Calculated properties

Calculations on rutile GeO$_{2}$ (space group P4$_{2}$/mnm, no. 136) (under uniaxial strain of +0.75% in the [110] direction) with rigid-ion Morse (force field) (remark: without LO-TO splitting) yield a highest zone-center phonon frequency of 968 cm-1. In the lab, unstrained GeO2 (rutile-type, P42/mnm) shows a highest zone-centre phonon of 873 cm⁻¹ (300 K, micro-Raman spectroscopy).
Calculations on BaPdAgIn$_{2}$ (space group I4mm, no. 107) with SevenNet-0 (machine-learned potential) (remark: without LO-TO splitting) yield a highest zone-center phonon frequency of 126 cm-1.
With LDA, we obtain for ordered In$_{0.5}$Al$_{0.5}$Sb (space group P$\bar{4}$m2, no. 115) ((001) in-plane biaxial strain of -0.75%) (remark: without LO-TO splitting) a highest zone-center phonon frequency of 316 cm-1.
Calculations on NaLaZr$_{2}$O$_{6}$ (space group Amm2, no. 38) with GGA-PBEsol (remark: without LO-TO splitting) yield a highest zone-center phonon frequency of 758 cm-1.
Calculations on MnFe$_{3}$ (space group P4/mmm, no. 123) with MEAM (force field) (remark: without LO-TO splitting) yield a highest zone-center phonon frequency of 267 cm-1.
Calculations on NaNO$_{2}$ (space group Imm2, no. 44) with PBEsol+D3 (remark: without LO-TO splitting) yield a highest zone-center phonon frequency of 1321 cm-1. Measurements on it find a highest zone-centre phonon of 1327 cm⁻¹ (powder, Raman).
Calculations on CuAsPCl (space group P3m1, no. 156) with LDA (remark: without LO-TO splitting) yield a highest zone-center phonon frequency of 367 cm-1.
Calculations on Zr$_{3}$GeO$_{8}$ (space group Pmmm, no. 47) with SevenNet-l3i5 (machine-learned potential) (remark: without LO-TO splitting) yield a highest zone-center phonon frequency of 665 cm-1.
With GGA-PBE, we obtain for rutile TiO$_{2}$ (space group P4$_{2}$/mnm, no. 136) (P = 4.5 GPa) (remark: without LO-TO splitting) a highest zone-center phonon frequency of 798 cm-1. Measurements on TiO2 (rutile, P42/mnm) at ambient pressure find a highest zone-centre phonon of 826 cm⁻¹ (Raman-active B2g mode).
Calculations on InVC2 (space group P63mc) with GGA-PBE (remark: without LO-TO splitting) yield a highest zone-center phonon frequency of 880 cm-1.
Calculations on α-GaN (P = 6 GPa) with GGA-PBE (remark: without LO-TO splitting) yield a highest zone-center phonon frequency of 682 cm-1. In experiments on GaN (P63mc) at ambient pressure, the highest zone-centre phonon is 692 cm⁻¹ (300 K, inelastic x-ray scattering).
Calculations on CaCu5-type SrCu$_{5}$ ((0001) plane strained biaxially by -3%, remaining dimensions unchanged) with PET-OMAD-S (machine-learned potential) (remark: without LO-TO splitting) yield a highest zone-center phonon frequency of 266 cm-1.